Computed values

SevenNet-0 (machine-learned potential) gives HfPtNiCu (Pmmm) a volume of 14.8 Å³ per atom. vdW-DF gives Cu₂HgSnS₄ (I4̄2m) (-2% axial strain in the [110] direction) a volume of 23.8 Å³ per atom. HSE12 gives ordered Si₀.₁₂₅Ge₀.₈₇₅ (P4̄m2) a volume of 22.4 Å³ per atom. DFT (r2SCAN) gives ordered Cs₀.₅K₁.₅AuAs (Pm) a volume of 31.7 Å³ per atom. hybrid DFT (HSE06) gives ordered Sc₀.₆Ga₀.₂Al₀.₂N (R3m) a volume of 13.0 Å³ per atom. MACE-MPA-0 (machine-learned potential) gives K₂TlAsCl₆ (R3) (biaxially strained by +1.6% in the (112̄0) plane) a volume of 33.8 Å³ per atom. TM predicts that Ba₂PbSrO₄ (P4/mmm) has a volume of 19.3 Å³ per atom. DFT (PBEsol) predicts that Sc₄AuZn₃ (P4/mmm) has a volume of 18.2 Å³ per atom. hybrid DFT (HSE06) gives Y₂RuNiZn (Imm2) a volume of 19.1 Å³ per atom. SevenNet-l3i5 (machine-learned potential) gives VMoO₂ (R3̄m) a volume of 10.6 Å³ per atom. DFT (r2SCAN) predicts that SnGeSi₄ (P3m1) (2 GPa) has a volume of 22.2 Å³ per atom. DFT (r2SCAN) predicts that ZrPd₈ (I4/mmm) has a volume of 15.4 Å³ per atom. PET-OMAD-S (machine-learned potential) predicts that Sc3SnO (Pm-3m) has a volume of 16.8 Å³ per atom. DFT (PBEsol) gives MgHgZnS₃ (Imm2) a volume of 22.2 Å³ per atom. MACE-MPA-0 (machine-learned potential) predicts that ordered ZnGa₀.₅Al₀.₅ (C2/m) (remark: doubtful: it relaxed to a cell whose proportions differ from the given one's by over 8%) has a volume of 16.5 Å³ per atom. optB88-vdW predicts that SrSiF6 (Fm-3m) has a volume of 17.6 Å³ per atom. SevenNet-0 (machine-learned potential) predicts that AgZnPO4 (I-4) (+0.8% biaxial strain in the (001) plane) has a volume of 14.9 Å³ per atom. In the lab, unstrained AgZnPO4 (P21/c) shows a volume of 14.08 Å³/atom (296 K, diffraction). mBEEF predicts that TiNi₂Al (P4/mmm) has a volume of 12.5 Å³ per atom. DFT (PBEsol) gives ordered Zr₀.₂₅Ti₀.₂₅Hf₀.₅O₂ (Immm) a volume of 11.9 Å³ per atom. r2SCAN+D3(BJ) gives ordered Hg₀.₄Zn₀.₆Se₀.₈Te₀.₂ (R3m) (2 GPa) a volume of 25.3 Å³ per atom. HISS gives Y₂PtSi (Amm2) a volume of 22.3 Å³ per atom. DFT (PBEsol) gives antifluorite Mg₂Si (biaxially strained by -2% in the (111) plane) a volume of 20.4 Å³ per atom. Experiment gives unstrained Mg2Si (Fm-3m) a volume of 21.34 Å³/atom (diffraction). HISS gives AgCuCdSnSeS₃ (P1) (biaxially strained by +3% in the (010) plane) a volume of 24.1 Å³ per atom. PET-OMAD-S (machine-learned potential) gives Pt₂AgCu₅ (I4/mmm) a volume of 13.0 Å³ per atom.